Task: estimate the PBEsol result for W2ZnO4 in Fd-3m (-2.25% biaxial strain in the (111) plane, other dimensions held).
Answer: lowest ω_opt(Γ) (< 0 if imaginary) -354.9 1/cm

Task: estimate the PBEsol result for LiRh6Si4 (lithium rhodium silicide) in P-6m2, hexagonal.
Answer: V/N 13.8 A^3/atom

When unstrained MoTe2 (P63/mmc) is measured, the highest zone-centre phonon is 290 cm⁻¹ (micro-Raman).
Task: estimate the r2SCAN+rVV10 result for hexagonal molybdenum(IV) telluride (biaxial ε∥ = -1%, (0001) plane) (remark: without LO-TO splitting).
Answer: highest Γ-point phonon frequency 294 1/cm

Q: What does MACE-MPA-0 (machine-learned potential) give for KSe8 (potassium selenide) in I4/mmm, tetragonal?
A: The bulk modulus B0 is 18 GPa.

Q: What does AM05 give for intermetallic Rh5Ni in P4/mmm, tetragonal (+1% [001] uniaxial strain)?
A: The density of electronic states g(E) within roughly 0.2 eV on either side of the Fermi level is 1.464 states/eV per atom, the energy relative to the unstrained structure is 1.098 meV/atom and the σ_uniaxial (tensile > 0) is 2.645 GPa.

Q: What does PBEsol give for Ba2BiNbO6 (barium bismuth niobium oxide) in C2/m, monoclinic (remark: doubtful)?
A: The hole effective mass (harmonic mean over directions) is 0.398 m_0.

Task: estimate the r2SCAN-L result for BeZn3S4 (beryllium zinc sulfide) in Amm2, orthorhombic.
Answer: electron effective mass 0.24 m_0

Q: What does PBEsol give for intermetallic Rh3PtGa2 in P-3m1, trigonal (with the lattice vectors of Rh3NiGa2) (remark: without LO-TO splitting)?
A: The highest Γ-point phonon frequency is 276 1/cm.

Q: What does Stillinger-Weber (force field) give for Cd2Hg3STe4 in Cm, monoclinic (-2.4% [010] uniaxial strain)?
A: The V/N is 31.5 A^3/atom.

Q: What does HISS give for Ga2Al3As4P in R3m, rhombohedral?
A: The calculated energy gap is 2.11 eV.

Task: estimate the HSE06 result for AgScMnCl6 (silver scandium manganese chloride) in P312, trigonal (with the lattice vectors of KScMnCl6).
Answer: mean distance to the closest neighbouring atom 2.595 Å and avg. NN distance at the Ag site (6 neighbors) 3.130 Å

Task: estimate the PBEsol result for BaWF6 (barium tungsten fluoride) in Fm-3m, cubic (remark: without LO-TO splitting).
Answer: highest Γ-point phonon frequency 626 1/cm

When unstrained MgSe (zinc blende, F-43m) is measured, the band gap is 4.05 eV (300 K).
Q: What does DD-r2SCANH give for zinc-blende magnesium selenide (biaxial ε∥ = +0.8%, (001) plane)?
A: The calculated energy gap is 4.41 eV.

Task: estimate the SevenNet-l3i5 (machine-learned potential) result for rhombohedral aluminium carbide (applied [1-100]–[0001] shear of +3.38%).
Answer: energy relative to the unstrained structure 4.222 meV/atom and σ_shear 3.443 GPa

Task: estimate the r2SCAN result for AuBO2 in Cc, monoclinic (with the lattice vectors of AgBO2).
Answer: calculated Eg (direct) 0.946 eV

Q: What does SOGGA11 give for AgIn2AsS2 in I-4m2, tetragonal (2 GPa)?
A: The V/N is 26.8 A^3/atom.